Calculated properties

K2Be3Mn2F12 in P213 by r2SCAN+U → V/N 13.6 A^3/atom; vs experiment: volume 13.46 Å³/atom (293 K, diffraction)
Ti5WZn2 in I4/mmm by r²SCAN → V/N 16.1 A^3/atom
Ba2AuUS5 in Cmc21 by r2SCAN+rVV10 → V/N 25.8 A^3/atom
CaYAgGe in F-43m by r²SCAN → V/N 23.4 A^3/atom